formula & space group & system & functional & remark & result & measured \\
\hline
Na4H3F(1 1 0) surface & P4/mmm, tetragonal & t_film = 4.7 Å & PBEsol & - & slab thickness d between the centres of the outermost atoms 2.446 angstrom; separation of the closest pair of atoms 2.302 angstrom & - \\
CuCr3C & Pm-3m, cubic & - & MACE-MPA-0 (machine-learned potential) & - & maximum phonon frequency at Γ (simulation cell) 727.0 cm^-1 & - \\
MnMg3O4 & C2/m, monoclinic & Ni-on-Mn substitution (Ni_{Mn}), 1 in every 6 substituted & PBEsol & - & unit-cell parameter a 9.995 angstrom; b-axis length 2.995 angstrom; c-axis length 5.216 angstrom; mean dopant-site bond length (CN = 6) 2.129 angstrom; lattice volume change on a per-atom basis -0.808 % & - \\
MnHgTe2 & R3m & (11-20) surface, 4.5 Å film & PBE & not the ground state & E_vac − E_CBM 4.08 eV & - \\
L10 FeNi & P4/mmm, tetragonal & - & r²SCAN & - & net spin moment 1.72 μB per atom & FeNi (alloy, Fm-3m): saturation moment per atom = 1.64 μB (magnetic induction) \\
silicon(IV) oxide(0 1 0) surface & Cc, monoclinic & t_film = 13.2 Å & PBE+D3(BJ) & doubtful: it includes the strain energy of another functional's geometry & surface formation energy 1.85 J/m2 & SiO2 (amorphous): mean surface energy = 0.259 J/m² (296 K, surface in air, HF solution calorimetry) \\
wurtzite cadmium(II) telluride(10-10) surface & P63mc, hexagonal & t_film = 15.9 Å & SevenNet-0 (machine-learned potential) & - & surface formation energy 0.16 J/m2 & - \\
B8As4Bi3Sb & I-4m2, tetragonal & - & PET-OMat-S (machine-learned potential) & - & modulus of rigidity (Hill average) 80.57 GPa; VRH-averaged elastic modulus E 190.9 GPa; maximum phonon frequency at Γ (simulation cell) 665.3 cm^-1; B2AsSb–B2AsBi mixing energy (P-4m2 endmembers as reference) 2.382 meV per atom; VRH Poisson's ratio 0.185; polycrystalline longitudinal elastic wave velocity v_l 5.484 km s⁻¹ & - \\
Ga4AlAs5 & Imm2 & neutral As vacancy (next to 1 Al and 3 Ga), 30-atom cell & PBEsol & - & average outward displacement of the defect's nearest neighbors -0.259 angstrom; maximum host-atom displacement 0.577 angstrom & - \\
zinc blende Si0.5Ge0.5(1 1 0) surface & - & d_slab = 15.7 Å, hydrogen termination & LAK & - & E_vac − E_CBM 3.24 eV & - \\
ordered GaTe0.75Se0.25 & P3m1, trigonal & Bi-on-Se substitution (Bi_{Se}), 1 in every 4 substituted & PET-OMAD-S+D3(BJ) (machine-learned potential) & - & substitution energy E_sub 1.38 eV & - \\
Pd & Fm-3m & (110) surface, 8.4 Å film & LDA & doubtful: it includes the strain energy of another functional's geometry & surface formation energy 2.23 J/m2 & Pd (fcc, Fm-3m): mean surface energy = 2.1 J/m² \\
cubic aluminum monophosphide(1 1 0) surface & - & t_film = 7.7 Å & PBE & - & ionization potential 5.76 eV & - \\
cobalt disilicide & R-3m, rhombohedral & Pt-on-Co substitution (Pt_{Co}), 1-in-8 doping, with -1% equibiaxial strain parallel to (111) & PBEsol & - & electronic DOS in a window of about ±0.4 eV centered on the Fermi energy 0.312 states/eV per atom & - \\
ordered Ge0.5Si2.5N4 & Pm, monoclinic & neutral Ge antisite on the Si site (Ge_{Si}) (site 2 of 5), supercell size: 28 atoms & SCAN & - & theoretical widest band gap in the vicinity of the Fermi level 4.315 eV; theoretical E_LUMO − E_HOMO 4.315 eV & - \\
anti-PbCl2-type dicesium selenide & - & neutral Cs-site vacancy (V_{Cs}) (4-fold site), supercell size: 24 atoms & r²SCAN & - & total magnetic moment per cell 0.987 μ_B; max. atomic spin moment m_s 0.113 μ_B & - \\
ordered Sn0.25Si0.25Ge0.5(11-20) surface & P3m1, trigonal & d_slab = 8.2 Å, hydrogen termination & PBE & - & E_vac − E_CBM 3.40 eV & - \\
Al2YN3(1 1 0) surface & Cmc21, orthorhombic & t_film = 15.0 Å & HSE06 & - & ionization potential 4.46 eV & - \\
Ga3NaK & I4/mmm, tetragonal & - & PBEsol & - & electronic DOS in a window of about ±0.4 eV centered on the Fermi energy 0.189 states/eV per atom & - \\
SnPtS4 & Imma & - & PBEsol & - & unit-cell parameter a 7.106 angstrom; b-axis length 7.311 angstrom; c-axis length 10.10 angstrom; density ρ 5.595 g/cc; mean NN distance 2.411 angstrom; separation of the closest pair of atoms 2.381 angstrom & - \\
otavite (CdCO3) & R-3c & - & PBEsol & - & cell volume per atom 11.5 A^3/atom & volume = 11.39 Å³/atom (diffraction) \\
Si3As4 & P-43m, cubic & neutral As antisite on the Si site (As_{Si}), supercell of 28 atoms, under silicon-rich conditions & LDA & - & ΔE_f 0.71 eV & - \\
Al2TaSc(1 0 0) surface & Pmn21, orthorhombic & t_film = 3.8 Å & PBE & - & electronic DOS in a window of about ±0.2 eV centered on the Fermi energy 1.121 states/eV per atom & - \\
ordered HgSe0.5Te0.5(11-20) surface & R3m, rhombohedral & t_film = 4.5 Å & PBEsol & - & mean NN distance 2.634 angstrom; slab thickness d between the centres of the outermost atoms 2.952 angstrom; separation of the closest pair of atoms 2.585 angstrom & - \\
CuNi2Co(1 1 0) surface & Pmm2, orthorhombic & t_film = 4.0 Å & SevenNet-0 (machine-learned potential) & - & surface formation energy 1.65 J/m2 & - \\
WGeSi & Cmcm, orthorhombic & - & PBEsol & - & ΔE_f -0.22 eV per atom & - \\
HfBaGe2Cl & Cc, monoclinic & - & AM05 & doubtful: it includes the strain energy of another functional's geometry & ΔE_f -0.79 eV per atom & - \\
ZrGe2O6 & C222 & - & PBE & - & theoretical E_g 4.17 eV & - \\
HfMgN2(1 1 0) surface & I-42d, tetragonal & t_film = 6.9 Å & PET-OMAD-S (machine-learned potential) & - & surface formation energy 1.81 J/m2 & - \\
indium(II) sulfide & - & P-on-S substitution (P_{S}) in a sheet, with 12.5% phosphorus & r²SCAN & - & total magnetic moment per cell 1 μ_B; max. atomic spin moment m_s 0.265 μ_B & - \\
CuAu-ordered Ga0.5Al0.5As & P-4m2, tetragonal & neutral Ga-site vacancy (V_{Ga}), supercell size: 32 atoms & PBE & - & average outward displacement of the defect's nearest neighbors -0.143 angstrom; maximum host-atom displacement 0.143 angstrom & - \\
MgCuS2(1 0 0) surface & C2/m, monoclinic & t_film = 10.0 Å & PBEsol & - & work function Φ 5.26 eV & - \\